Cr6GaGe (space group #200); DFT-r2SCAN; cell volume per atom: 11.7 Å³/atom
AgZnPO4 (space group #82); SevenNet-0 (machine-learned potential); cell volume per atom: 14.8 Å³/atom; vs measured: AgZnPO4 (P21/c): volume 14.08 Å³/atom (296 K, diffraction)
Ba6Mo3WO18 (space group #146); PET-OMAD-S (machine-learned potential); cell volume per atom: 14.4 Å³/atom
Y2NiPdAs2 (space group Pmc21); MS0 (remark: doubtful); cell volume per atom: 19.0 Å³/atom
Fe8Co4Si3Ge (space group #215); DFT-PBEsol; cell volume per atom: 10.7 Å³/atom
Pb2SeTe (space group I41/amd); LAK; cell volume per atom: 34.5 Å³/atom
BeHg3S2Te2 (space group #8); DFT-HSE06; cell volume per atom: 27.2 Å³/atom
Sr2Ag2ZrSe3S2 (space group #12); DFT-r2SCAN; cell volume per atom: 24.4 Å³/atom
Ti3Mo5 (space group #12); EAM (force field); cell volume per atom: 16.3 Å³/atom
Sr2FeRuO6 (space group #225); WC; cell volume per atom: 11.8 Å³/atom
MnPd2Al4 (space group #12); DFT-PBEsol; cell volume per atom: 14.8 Å³/atom
In2SiS (space group #115); PET-OMAD-S+D3(BJ) (machine-learned potential); cell volume per atom: 26.0 Å³/atom